Simulation summary

crystal & space group & system & theory & volume [Å³/atom] & lab value \\
\hline
HfZr3O8 & I-42m & -1.2% biaxial strain in the (001) plane & SevenNet-0 (machine-learned potential) & 11.4 & - \\
Ge$_{2}$SiN$_{4}$ & Imma & -1% biaxial strain in the (001) plane & SevenNet-0+D3(BJ) (machine-learned potential) & 9.4 & - \\
PbS$_{2}$ & I4/mcm & +1% biaxial strain in the (100) plane & GGA-PBE & 24.4 & - \\
NiSi & Cmmm & - & GGA-PBE & 11.5 & NiSi (Pnma): volume = 12.09 Å³/atom (diffraction) \\
SrCaTa2O6 & I-42m & at 12 GPa & PET-OMat-S (machine-learned potential) & 12.2 & - \\
Ni2MnGa & Fm-3m & -1% biaxial strain in the (001) plane & GGA-PBE & 12.3 & - \\
YAlO$_{3}$ & I4/mcm & - & TPSS & 10.1 & YAlO3 (P63/mmc): volume = 12.34 Å³/atom (diffraction) \\
Ba$_{2}$TiRuO$_{6}$ & Fm$\bar{3}$m & - & RPBE & 13.4 & - \\
Hf$_{3}$NbN$_{4}$ & C2/m & +2.4% biaxial strain in the (010) plane & PET-OMat-S (machine-learned potential) & 11.9 & - \\
4H-SiC & P63mc & at 3 GPa & PET-OMat-S (machine-learned potential) & 10.3 & SiC (R3m) at ambient pressure: volume = 10.33 Å³/atom (diffraction) \\
Ta$_{2}$WMoSe$_{8}$ & P3m1 & - & PBE+D3(BJ) & 20.5 & - \\
NbW$_{3}$S$_{6}$Se$_{2}$ & P3m1 & - & GFN1-xTB (tight binding) & 17.2 & - \\
CuZr$_{2}$ & C2/m & -2.4% biaxial strain in the (010) plane & GGA-PBEsol & 18.4 & unstrained CuZr2 (I4/mmm): volume = 19.33 Å³/atom (diffraction) \\
Al$_{4}$SbPAs$_{2}$ & Pm & -1% biaxial strain in the (001) plane & GGA-PBE & 24.0 & - \\
L10 MgIn & - & +1% biaxial strain in the (110) plane & revTPSS & 22.7 & unstrained MgIn (P4/mmm): volume = 23.03 Å³/atom (diffraction) \\
InGa$_{3}$O$_{6}$ & Cm & at 6 GPa & LDA & 10.4 & - \\
InGaNAs & P3m1 & +1.2% uniaxial strain along [0001] & PET-OMAD-S (machine-learned potential) & 19.0 & - \\
SnGeSb2Te5 & R3m & - & rev-vdW-DF2 & 32.0 & - \\
Al$_{4}$As$_{3}$Sb & R3m & +2.4% biaxial strain in the (10-10) plane & GGA-PBEsol & 25.2 & - \\
MgCd3S2Se2 & Amm2 & +2.4% biaxial strain in the (010) plane & GGA-PBEsol & 26.4 & - \\
ε-InSe & P-6m2 & -1.5% biaxial strain in the (0001) plane & PET-OMAD-S+D3(BJ) (machine-learned potential) & 26.8 & - \\
SiZr$_{2}$TiO$_{8}$ & C2/m & - & MACE-MPA-0 (machine-learned potential) & 11.2 & - \\
antiperovskite La$_{3}$InO & - & - & r²SCAN+rVV10 & 26.0 & - \\
SnGe$_{3}$Se$_{2}$Te$_{2}$ & Pm & - & LDA & 25.1 & - \\
GeSi2N4 & Imma & -1.6% biaxial strain in the (001) plane & GFN1-xTB (tight binding) & 9.2 & - \\
CuAu-ordered GaAlAs$_{2}$ & - & -0.5% biaxial strain in the (001) plane & LDA & 22.0 & - \\
TiW & Pm-3m & -2.4% uniaxial strain along [111] & SevenNet-0 (machine-learned potential) & 15.7 & - \\
SnGeO4 & Pmn21 & - & GGA-PBE & 11.2 & - \\
LiAgCl$_{2}$ & R$\bar{3}$m & - & GGA-PBEsol & 21.2 & - \\
La$_{2}$O$_{3}$ & P$\bar{3}$m1 & - & r²SCAN+D4 & 16.3 & La2O3 (Ia-3): volume = 18.62 Å³/atom (diffraction) \\
Pb$_{2}$HfTiS$_{6}$ & Pmm2 & - & GGA-PBE & 25.9 & - \\
Ag$_{7}$CuNi$_{4}$Sn$_{4}$ & Pm & +1% biaxial strain in the (010) plane & MACE-MPA-0 (machine-learned potential) & 17.1 & - \\